Calculated properties

Task: estimate the GW (G0W0 from PBE) result for SnHfO4 (space group P4/nbm).
Answer: calculated Eg 4.51 eV

Task: estimate the vdW-DF-cx result for Cu3ScSe3 (space group R-3) (+3% biaxial strain in the (0001) plane, other dimensions held).
Answer: calculated Eg 1.03 eV

Q: What does PBEsol give for 33R-SiC?
A: The calculated Eg is 1.87 eV.
Measurements on it find a band gap of 3.0 eV (33R, 4.2 K).

Q: What does HSE06 give for SmSbTe (space group P4/nmm) (+0.75% shear strain between [110] and [001])?
A: The calculated Eg is 0.00 eV.

Q: What does PBE give for Ge2SiC (space group Pmm2) (-1% uniaxial strain along [010])?
A: The calculated Eg is 0.00 eV.

Task: estimate the mBJ result for ordered Mg0.5Cd0.5Se (space group P3m1) (on the lattice of MgZnSe2).
Answer: calculated Eg 2.82 eV

Task: estimate the mBJ result for cubic GeSe (remark: doubtful: so small a gap may close between the k-points).
Answer: calculated Eg 0.02 eV
As measured, GeSe (Pnma) has a band gap of 1.0 eV (single crystal, optical absorption).

Q: What does HSE06 give for ordered Sc0.5Al0.5N (space group P3m1) (at 3 GPa)?
A: The calculated Eg is 4.47 eV.

Task: estimate the PBE0 result for Pt3SSe5 (space group P3m1) (on the lattice of Sn3SSe5).
Answer: calculated Eg 1.67 eV

Task: estimate the PBEsol+D3(BJ) result for InGa2AsSb2 (space group P3m1).
Answer: calculated Eg 0.00 eV

Q: What does HSE06@PBE give for Cd2PI (space group P3m1)?
A: The calculated Eg is 0.84 eV.

Q: What does PBEsol give for monoclinic V2MnO6 (-2% biaxial strain in the (010) plane)?
A: The calculated Eg is 0.00 eV.
When unstrained V2MnO6 (C2/m) is measured, the band gap is 1.31 eV (powder, diffuse reflectance).

Task: estimate the HSE06 result for cubic double perovskite InCs2SbBr6 (-1% biaxial strain in the (111) plane).
Answer: calculated Eg 0.00 eV

Q: What does PBE give for NbTaLi2O6 (space group R-3) (at 8 GPa) (remark: doubtful: the k-points may have missed a band edge, or a crossing of bands)?
A: The calculated Eg is 3.05 eV.

Q: What does r2SCAN give for InGaN2 (space group P3m1)?
A: The calculated Eg is 0.66 eV.
Experimentally, In0.5Ga0.5N (alloy, wurtzite, P63mc) has a band gap of 1.75 eV (film, 295 K, optical absorption).

Task: estimate the HSE06@PBE result for diopside (MgCaSi2O6) (+2% biaxial strain in the (001) plane).
Answer: calculated Eg 7.02 eV

Task: estimate the PBE0 result for Y2Al3BN6 (space group P3m1) (on the lattice of In2Al3BN6).
Answer: calculated Eg 3.47 eV

Q: What does LAK give for TiO2-II (space group Pbcn) (-0.8% uniaxial strain along [001])?
A: The calculated Eg is 3.13 eV.
As measured, TiO2 (Pbcn) has a band gap of 3.18 eV (powder, nanostructure, valence-loss EELS and UV-VIS diffuse reflectance).

Task: estimate the HSE06@PBE result for WCaBa2O6 (space group I4/m) (+1.2% biaxial strain in the (110) plane).
Answer: calculated Eg 4.68 eV
Experiment gives unstrained WCaBa2O6 (I4/m) a band gap of 3.6 eV (powder, diffuse reflectance).

Task: estimate the HSE06@PBE result for PtNa2Cl6 (space group Fm-3m).
Answer: calculated Eg 2.99 eV

Q: What does r2SCAN give for SnZnO2 (space group Imma) (at 4 GPa)?
A: The calculated Eg is 1.44 eV.

Q: What does HSE06 give for SrMg2N2 (space group P-3m1)?
A: The calculated Eg is 2.76 eV.

Task: estimate the HSE06 result for ZrSiC2 (space group P3m1) (+2% biaxial strain in the (0001) plane, other dimensions held).
Answer: calculated Eg 1.48 eV

Q: What does PBE give for Ti4LaPb2NaO12 (space group P-42m)?
A: The calculated Eg is 1.77 eV.

Q: What does PBEsol give for TaInK4Cl12 (space group R-3m) (-1.5% biaxial strain in the (0001) plane)?
A: The calculated Eg is 1.55 eV.

Task: estimate the LDA result for marcasite RuP2 (+1% uniaxial strain along [100]).
Answer: calculated Eg 0.38 eV
In the lab, unstrained RuP2 (Pnnm) shows an optical gap of 0.8 eV (298 K).

Task: estimate the PBE0@PBE result for β-HGaO2 (space group Pmn2_1).
Answer: calculated Eg 5.36 eV
When HGaO2 (Pnma) is measured, the band gap is 5.27 eV (film).

Task: estimate the r2SCAN+D4 result for ordered In2S1.5Se1.5 (space group P2/m) (-1.5% biaxial strain in the (001) plane).
Answer: calculated Eg 0.50 eV

Q: What does LDA give for GeC (space group R-3m) (at 1.5 GPa)?
A: The calculated Eg is 0.76 eV.

Q: What does PBE give for PbCdCu2 (space group Fm-3m)?
A: The calculated Eg is 0.00 eV.

Q: What does r2SCAN+rVV10 give for Sc2InGaS6 (space group Cm)?
A: The calculated Eg is 1.78 eV.

Task: estimate the GW (G0W0 from PBE) result for cubic ZrBaO3 (-0.8% uniaxial strain along [111]).
Answer: calculated Eg 4.61 eV
In the lab, unstrained ZrBaO3 (Pm-3m) shows a band gap of 5.02 eV (powder, diffuse reflectance).